{"formula": "C10H10F6IN2P", "sg": "C2/m", "case": "-1.5% biaxial strain in the (100) plane", "xc": "r²SCAN+D3(BJ)", "calculated VBM–CBM gap [eV]": 3.8}
{"formula": "TaMo3Rh2Co2", "sg": "Fmm2", "xc": "optB88-vdW", "calculated VBM–CBM gap [eV]": 0.0}
{"formula": "LaFeAl4", "sg": "Pmma", "xc": "rMS-RPBEl", "calculated VBM–CBM gap [eV]": 0.0}
{"formula": "UGa3", "sg": "Pm-3m", "xc": "LDA", "calculated VBM–CBM gap [eV]": 0.0, "experiment": "band gap 0 eV (Cu3Au type, a metal, no gap)"}
{"formula": "LiC2O2", "sg": "C2/m", "xc": "GW (G₀W₀@r²SCAN)", "calculated VBM–CBM gap [eV]": 5.1}
{"formula": "Pb3Ge7", "sg": "I-4m2", "xc": "HSE06", "calculated VBM–CBM gap [eV]": 0.0}
{"formula": "Sc4Hf2TlIn", "sg": "P4/mmm", "case": "+1.5% biaxial strain in the (001) plane, other dimensions held", "xc": "HSE12s", "calculated VBM–CBM gap [eV]": 0.0}
{"formula": "Sc3Cu2Li", "sg": "P4/mmm", "xc": "LDA", "calculated VBM–CBM gap [eV]": 0.0}
{"formula": "zinc aluminate spinel", "sg": "Fd-3m", "case": "+1% uniaxial strain along [110]", "xc": "DD-r²SCANH", "calculated VBM–CBM gap [eV]": 7.4}
{"formula": "Hg2GeTe4", "sg": "I-4", "case": "-1% biaxial strain in the (100) plane", "xc": "PBEsol", "calculated VBM–CBM gap [eV]": 0.0, "experiment": "unstrained Hg2GeTe4 (I-4): band gap 0.4 eV (polycrystal, Goldsmid-Sharp estimate from the measured Seebeck maximum)"}
{"formula": "stannite-type Cu2HgSnTe4", "xc": "PBEsol+D3(BJ)", "calculated VBM–CBM gap [eV]": 0.0}
{"formula": "Ag2HgSiSe3Te", "sg": "Cm", "case": "+1.5% biaxial strain in the (010) plane", "xc": "HSE06", "calculated VBM–CBM gap [eV]": 0.7}
{"formula": "Ti2Co3Ge", "sg": "P63/mmc", "xc": "BEEF-vdW", "calculated VBM–CBM gap [eV]": 0.0}
{"formula": "Pb3SnS2Se2", "sg": "Pmm2", "case": "+1.5% uniaxial strain along [100], other dimensions held", "xc": "r2SCAN", "calculated VBM–CBM gap [eV]": 0.3}
{"formula": "YRu4Si6", "sg": "I-42m", "xc": "MS0", "calculated VBM–CBM gap [eV]": 0.0}
{"formula": "H2Ca2O3", "sg": "P-3m1", "case": "+1.6% uniaxial strain along [11-20]", "xc": "ωB97X", "calculated VBM–CBM gap [eV]": 10.3}
{"formula": "CuCr2SnO6", "sg": "R3", "xc": "r2SCAN", "calculated VBM–CBM gap [eV]": 0.0}
{"formula": "Ta2VO6", "sg": "P42/mnm", "xc": "r²SCANh", "remark": "not the ground state", "calculated VBM–CBM gap [eV]": 1.1}
{"formula": "Hf3TiO2", "sg": "C2/m", "case": "on the lattice of Hf3ZrO2", "xc": "PBEsol", "calculated VBM–CBM gap [eV]": 0.0}
{"formula": "Sn2Si4C5Ge", "sg": "Pmm2", "xc": "r2SCAN", "calculated VBM–CBM gap [eV]": 0.0}
{"formula": "Mg5S4Te", "sg": "I-4", "xc": "HSE06", "calculated VBM–CBM gap [eV]": 3.9}
{"formula": "SnTe3", "sg": "Cmcm", "xc": "LDA (VWN)", "calculated VBM–CBM gap [eV]": 0.0}
{"formula": "PdPt2Sb2", "sg": "R-3m", "xc": "WC", "calculated VBM–CBM gap [eV]": 0.0}
{"formula": "TaTiMoPd", "sg": "P4mm", "xc": "WC", "calculated VBM–CBM gap [eV]": 0.0}
{"formula": "Mg2IrCuO6", "sg": "R3", "xc": "optPBE-vdW", "calculated VBM–CBM gap [eV]": 0.0}
{"formula": "B3N2P", "sg": "Fmm2", "case": "at 3 GPa", "xc": "PBE0", "calculated VBM–CBM gap [eV]": 1.6}
{"formula": "HoTeH", "sg": "P-6m2", "xc": "LDA", "remark": "not the ground state", "calculated VBM–CBM gap [eV]": 0.0}
{"formula": "MgZrPdZn", "sg": "F-43m", "xc": "M06-SX", "calculated VBM–CBM gap [eV]": 0.0}
{"formula": "H6InGaN2F6", "sg": "Cm", "xc": "r2SCAN", "calculated VBM–CBM gap [eV]": 5.6}
{"formula": "AgGe2P3", "sg": "Cc", "xc": "HSE06", "calculated VBM–CBM gap [eV]": 0.4}
{"formula": "CoNi8", "sg": "I4/mmm", "xc": "AM05", "calculated VBM–CBM gap [eV]": 0.0}
{"formula": "Rb2K2ZnBi2", "sg": "R-3m", "xc": "WC", "calculated VBM–CBM gap [eV]": 0.5}